PBEsol run on orthorhombic InLaZn₂ (space group #51), (0 0 1) surface plane, film 15.3 angstroms in thickness finished: theoretical band gap = 0.00 eV
HSEsol run on MgHgZnTe3 (space group Cm) finished: theoretical band gap = 1.53 eV
evGW@r²SCAN run on monoclinic Al₂GaN₄Sc (space group #6) finished: theoretical band gap = 5.01 eV
HISS run on rhombohedral Mg₅Zn (space group #155), (101̄0) surface plane, film 6.2 angstroms in thickness finished: theoretical band gap = 0.00 eV
HSE06 run on PdTl2Br2Cl4 (space group I4/mmm), (100) surface, 13.9 Å film finished: theoretical band gap = 1.67 eV
r2SCAN run on monoclinic In₃La₃Rh₂ (space group #12), (0 1 0) surface plane, film 9.6 angstroms in thickness finished: theoretical band gap = 0.00 eV
r²SCAN+SOC run on RbWCl6 (space group R-3m), (11-20) surface, 9.5 Å film finished: theoretical band gap = 0.00 eV
HSE06 run on tetragonal InTa₄ (space group #87), (0 0 1) surface plane, film 5.2 angstroms in thickness finished: theoretical band gap = 0.00 eV
HISS run on rhombohedral CHfNTa (space group #166), (112̄0) surface plane, film 7.9 angstroms in thickness finished: theoretical band gap = 0.00 eV
HSE06 run on trigonal Cd₂Se₃Zn (space group #157), (101̄0) surface plane, film 12.6 angstroms in thickness finished: theoretical band gap = 2.38 eV; vs expt.: bulk Cd2Se3Zn (alloy, P63mc): band gap = 1.99 eV (295 K, photoluminescence)
BEEF-vdW run on monoclinic Co₂Ni₃Pt₄ (space group #12) finished: theoretical band gap = 0.00 eV
r²SCAN-L run on cubic BaF₆Si (space group #225), (1 1 0) surface plane, film 9.0 angstroms in thickness finished: theoretical band gap = 5.17 eV
HSE06 run on tetragonal BaCu₄Pb₃Te₈ (space group #107) finished: theoretical band gap = 0.00 eV
HSE06 run on orthorhombic Pt₅Rh₆Ta (space group #65), (0 1 0) surface plane, film 11.6 angstroms in thickness finished: theoretical band gap = 0.00 eV
HSE06@PBE run on rhombohedral HgSe₂Sn (space group #160) finished: theoretical band gap = 0.56 eV
HSE06 run on monoclinic Cu₃La₂O₆Y (space group #12) finished: theoretical band gap = 3.88 eV